sarcopside-type Ni3(PO4)2 was studied in r2SCAN+DMFT at 600 K with no U on the anions, where its photon energy at which an insulator's absorption reaches 5 per μm by DMFT equals 5.8 eV, its solar absorptance of a 200 nm film by DMFT equals 0.0 %, its absorption coefficient at 633 nm by DMFT equals 0.0 per μm, its reflectance at 633 nm by DMFT equals 7 % and its gap of the paramagnet in DMFT's optics equals 4.8 eV. When it is measured, the band gap is 4.74 eV (powder, diffuse reflectance). Within r2SCAN, the (101) face of orthorhombic Sb1 Te1 Y1 (Pnma) is found to have a surface energy of 0.62 J/m². Within r2SCAN, orthorhombic O2 Pd1 Rb2 (Immm) is found to have a theoretical band gap of 1.53 eV. Within r2SCAN, trigonal Mn7 Ti5 (P-3m1) is found to have a formation energy of -0.10 eV per atom. Mg2TiO4 (C2/m) was studied in r2SCAN, where its electronic permittivity by r2SCAN equals 3.85. ThSiO4 (P21/c) was studied in HSE06, where its theoretical band gap equals 6.97 eV. Within r2SCAN, the (21-31) face of trigonal As2 Mn1 O6 (P-31m) is found to have a surface energy of 1.14 J/m². orthorhombic Mg7 N6 Si1 (Ibam) was studied in HSE06, where its theoretical least direct gap equals 3.00 eV, its density equals 2.97 g/cm³ and its energy above competing phases equals 80 meV/atom. orthorhombic As1 K2 Pt1 (Cmcm) was studied in r2SCAN, where its net magnetic moment equals 0.12 μB per atom. Within r2SCAN, Ag3Te2 (C2/m) is found to have a net magnetic moment of 0.00 μB per atom. Within HSE06, Na2CuAs (Cmcm) is found to have a theoretical band gap of 1.29 eV. orthorhombic Sc1 Se1 Te1 (Cmcm) was studied in r2SCAN+rVV10, where its volume equals 26.5 Å³ per atom. Within r2SCAN, the (11-20) face of rhombohedral Cr5 O14 Sr5 (R-3m) is found to have a surface energy of 1.19 J/m². monoclinic ordered Sr0.75Ca0.25SnO3 (Pm) was studied in HSE06, where its formation energy equals -2.27 eV per atom. aragonite CaCO3 (Pnma) was studied in Boltzmann equation in the hybrid HSE06, where its mean width of the phonons, as a share of their frequency, in HSE06 at 300 K equals 11.4 %. rhombohedral Gd1 K1 Te2 (R-3m) was studied in r2SCAN, where its largest atomic moment equals 7.03 μB, its magnetisation equals 0.00 T and its lead of parallel spins over the best other order equals -1 meV per magnetic atom.